HSE06 predicts that monoclinic PtSr2I (P21/m) has a mean atomic volume of 33.3 Å³/atom. LDA gives orthorhombic Cs4Br2IClF4 (Amm2) a mean atomic volume of 28.1 Å³/atom. PBEsol gives hexagonal InAg6Sb (P-6m2) a mean atomic volume of 18.2 Å³/atom. r2SCAN+SOC predicts that Sc3W2Se (Immm) has a mean atomic volume of 20.0 Å³/atom. mBEEF predicts that tetragonal InPtCa2N (P4/mmm) has a mean atomic volume of 20.9 Å³/atom. SevenNet-l3i5 (machine-learned potential) gives rhombohedral Na3TeO3F3 (R3) a mean atomic volume of 14.1 Å³/atom. SevenNet-0+D3(BJ) (machine-learned potential) predicts that SrSnSeO6 (P312) has a mean atomic volume of 13.9 Å³/atom. MACE-MPA-0 (machine-learned potential) gives rhombohedral Ga4HgAs4S (R3m) a mean atomic volume of 24.4 Å³/atom. MACE-MPA-0 (machine-learned potential) gives tetragonal Bi2Mn2Ba (I4/mmm) (P = 1.5 GPa) a mean atomic volume of 26.9 Å³/atom. PET-OMat-S (machine-learned potential) gives tetragonal Al4Zr5Y (P4/mmm) a mean atomic volume of 20.8 Å³/atom. r2SCAN gives tetragonal Al2GaInSb4 (P-4m2) a mean atomic volume of 30.7 Å³/atom. AM05 predicts that tetragonal Zn3NbMg2 (P4/mmm) has a mean atomic volume of 16.4 Å³/atom. PBEsol predicts that tetragonal Rb4OCl2 (I4/mmm) has a mean atomic volume of 33.7 Å³/atom. r2SCAN gives tetragonal Ca2K2PAs (P4mm) a mean atomic volume of 32.4 Å³/atom. PET-OMat-S (machine-learned potential) gives tetragonal B5N2P2As (I-4m2) (P = 2.5 GPa) a mean atomic volume of 9.6 Å³/atom. As measured, unstrained BP (F-43m) has a volume of 11.77 Å³/atom (diffraction). PET-OMat-S (machine-learned potential) gives zinc-blende BP (F-43m) (-2% biaxial strain in the (110) plane) a mean atomic volume of 11.3 Å³/atom. In experiments on Mg2SiO4 (Fd-3m), the volume is 9.36 Å³/atom (diffraction). PBEsol+D3(BJ) gives Mg2SiO4 (Fd-3m) a mean atomic volume of 9.3 Å³/atom. r2SCAN gives tetragonal In3CdBa (I-4m2) (-1% strain applied along the [100] axis) a mean atomic volume of 29.3 Å³/atom. PBEsol predicts that SiB (R3m) has a mean atomic volume of 10.2 Å³/atom. HSE06 predicts that tetragonal RuNiSrGe2 (I-4m2) (-1.5% biaxial strain parallel to (001)) has a mean atomic volume of 18.2 Å³/atom. r2SCAN predicts that rhombohedral In4P2AsSb (R3m) has a mean atomic volume of 28.7 Å³/atom. PBEsol predicts that rhombohedral AlBN2 (R3m) (P = 1.5 GPa) has a mean atomic volume of 8.1 Å³/atom. MACE-MPA-0 (machine-learned potential) gives hexagonal CuKS (P63/mmc) a mean atomic volume of 22.5 Å³/atom. LDA gives tetragonal InAgCa2Se4 (I-42m) a mean atomic volume of 29.7 Å³/atom. LDA gives cubic AlNiFeTi (F-43m) (+1.5% biaxial strain parallel to (001)) a mean atomic volume of 11.9 Å³/atom. rVV10 gives monoclinic ordered SbSe1.5S0.5 (Cm) a mean atomic volume of 28.5 Å³/atom. AM05 gives rhombohedral CuAg (R-3m) a mean atomic volume of 14.2 Å³/atom. PET-OMat-S (machine-learned potential) predicts that hexagonal Cd5Ba (P6/mmm) has a mean atomic volume of 27.3 Å³/atom. B3PW91 gives rhombohedral cesium germanium chloride a mean atomic volume of 34.7 Å³/atom. SCAN+rVV10 predicts that tetragonal GaInLi2O4 (I-4) has a mean atomic volume of 11.6 Å³/atom. rVV10 gives triclinic H2InI5 (P1) a mean atomic volume of 34.8 Å³/atom. PBEsol+U predicts that CaZnOS (P63mc) has a mean atomic volume of 16.7 Å³/atom.